Computed values

| Crystal | Space group | System | Theory | Remark | Result | experiment |
|---|---|---|---|---|---|---|
| CsCl-type TiIr | - | pressurized to 8 GPa | v2-sregTM | - | DOS near E<sub>F</sub> (about ±0.2 eV) 1.688 states/eV per atom | - |
| tetragonal Pt<sub>3</sub>Ni<sub>3</sub>GeSi<sub>2</sub> | I-4m2, no. 119 | pressurized to 6 GPa | DFT (r2SCAN) | - | DOS near E<sub>F</sub> (about ±0.2 eV) 0.307 states/eV per atom | - |
| fct CoPt | - | +1% uniaxial deformation along [001], cell otherwise fixed | DFT-PBEsol | - | DOS near E<sub>F</sub> (about ±0.2 eV) 1.084 states/eV per atom; mean magnitude of the group velocity on the Fermi surface 3.847 10⁵ m/s; spin polarization around the Fermi energy -62.65 %; maximum local spin moment 1.851 μ_B; ΔE vs. the undeformed cell 1.308 meV/atom; longitudinal stress in uniaxial tension (+) or compression (−) 3.429 GPa | CoPt (P4/mmm): ordered moment = 1.7 μB (for Co, on a powder) |
| tetragonal cobalt distannide | I4/mcm, no. 140 | - | DFT-PBEsol | - | DOS near E<sub>F</sub> (about ±0.2 eV) 0.493 states/eV per atom | - |
| rhombohedral Ca<sub>2</sub>Ni<sub>6</sub>SnC | R-3m, no. 166 | under biaxial strain of +1.2% in the (0001) plane | DFT-PBEsol | doubtful: the average over energy may be far from the value at the Fermi level itself, and can even change the other way | DOS near E<sub>F</sub> (about ±0.2 eV) 0.534 states/eV per atom | - |
| La4NiPdN4 | Cmmm | +1.2% biaxial strain in the (001) plane | DFT-PBEsol | - | DOS near E<sub>F</sub> (about ±0.2 eV) 0.219 states/eV per atom; ΔE vs. the undeformed cell 3.742 meV/atom; half-trace of the in-plane stress tensor (compression negative) 2.960 GPa | - |
| Hf3Ge2 | P4/mbm | at 10 GPa | rSCAN | - | DOS near E<sub>F</sub> (about ±0.2 eV) 0.608 states/eV per atom | - |
| orthorhombic TaMoRuIr<sub>5</sub> | Pmm2, no. 25 | - | DFT (r2SCAN) | - | DOS near E<sub>F</sub> (about ±0.2 eV) 0.438 states/eV per atom | - |
| trigonal AgCo<sub>4</sub>Ni<sub>3</sub> | P3m1, no. 156 | under biaxial strain of -2.25% in the (0001) plane | optB88-vdW | - | DOS near E<sub>F</sub> (about ±0.2 eV) 1.008 states/eV per atom; spin polarization around the Fermi energy -66.25 %; maximum local spin moment 1.625 μ_B | - |
| tetragonal Ru<sub>2</sub>RhCo<sub>4</sub>Ni | P4/mmm, no. 123 | - | DFT (r2SCAN) | - | DOS near E<sub>F</sub> (about ±0.2 eV) 0.922 states/eV per atom; spin polarization around the Fermi energy -43.45 %; maximum local spin moment 2.115 μ_B | - |
| Sc4CoAg3 | P4/mmm | - | AM05 | - | DOS near E<sub>F</sub> (about ±0.2 eV) 0.897 states/eV per atom; maximum local spin moment 0.000 μ_B | - |
| monoclinic RhCu<sub>2</sub>Al<sub>4</sub> | C2/m, no. 12 | - | MS0 | - | DOS near E<sub>F</sub> (about ±0.2 eV) 0.335 states/eV per atom | - |
| beta-molybdenum monoboride | - | under biaxial strain of -0.5% in the (100) plane | DFT (LDA) | - | DOS near E<sub>F</sub> (about ±0.2 eV) 0.460 states/eV per atom; mean magnitude of the group velocity on the Fermi surface 5.661 10⁵ m/s | - |
| tetragonal ScPt<sub>5</sub>As | P4/mmm, no. 123 | - | OFR2 | - | DOS near E<sub>F</sub> (about ±0.2 eV) 0.211 states/eV per atom | - |
| tetragonal TaCoNi<sub>2</sub> | P4/mmm, no. 123 | - | DFT (r2SCAN) | - | DOS near E<sub>F</sub> (about ±0.2 eV) 0.185 states/eV per atom; mean magnitude of the group velocity on the Fermi surface 3.519 10⁵ m/s; G<sub>Hill</sub> 126.1 GPa; Young's modulus (Voigt–Reuss–Hill average) 324.2 GPa; elastic stiffness constant C<sub>11</sub> 373.3 GPa; elastic stiffness constant C<sub>12</sub> 203.7 GPa | - |
| L12 CoPt<sub>3</sub> | - | - | hybrid DFT (HSE06) | - | DOS near E<sub>F</sub> (about ±0.2 eV) 0.574 states/eV per atom; spin polarization around the Fermi energy 2.55 %; G<sub>Hill</sub> 81.69 GPa; Young's modulus (Voigt–Reuss–Hill average) 218.3 GPa; elastic stiffness constant C<sub>11</sub> 285.1 GPa; elastic stiffness constant C<sub>12</sub> 190.7 GPa | C11 = 297 GPa (L12 ordered (Cu3Au type), single crystal, 300 K, inelastic neutron scattering) |
| tetragonal Ir<sub>5</sub>Ni<sub>3</sub> | I-4m2, no. 119 | - | DFT (r2SCAN) | - | DOS near E<sub>F</sub> (about ±0.2 eV) 1.568 states/eV per atom | - |
| monoclinic InGeBi | Cm, no. 8 | lattice fixed to that of InGeSb | AM05 | - | DOS near E<sub>F</sub> (about ±0.2 eV) 0.396 states/eV per atom | - |
| tetragonal PdNiIn<sub>4</sub> | P4/mmm, no. 123 | - | MS-PBEl | - | DOS near E<sub>F</sub> (about ±0.2 eV) 0.445 states/eV per atom | - |
| tetragonal Pt<sub>3</sub>AgIn<sub>2</sub> | P4/mmm, no. 123 | - | mBEEF | - | DOS near E<sub>F</sub> (about ±0.2 eV) 0.367 states/eV per atom | - |
| B2 CoFe | Pm-3m, no. 221 | - | DFT (r2SCAN) | - | DOS near E<sub>F</sub> (about ±0.2 eV) 0.356 states/eV per atom; mean magnitude of the group velocity on the Fermi surface 5.907 10⁵ m/s; spin polarization around the Fermi energy -22.04 %; maximum local spin moment 3.106 μ_B | ordered moment = 3.05 μB (ordered CsCl type, for Fe, approximate) |
| tetragonal Sc<sub>4</sub>ZrCd<sub>5</sub> | P4/mmm, no. 123 | - | TM | doubtful: the cell isn't fully relaxed | DOS near E<sub>F</sub> (about ±0.2 eV) 0.987 states/eV per atom | - |
| Ru9Rh | P-6m2 | - | N12 | - | DOS near E<sub>F</sub> (about ±0.2 eV) 0.882 states/eV per atom | - |
| Ni3PtCu | R3m | at 2.5 GPa | DFT-PBEsol | - | DOS near E<sub>F</sub> (about ±0.2 eV) 1.366 states/eV per atom; spin polarization around the Fermi energy -70.64 %; maximum local spin moment 0.707 μ_B | - |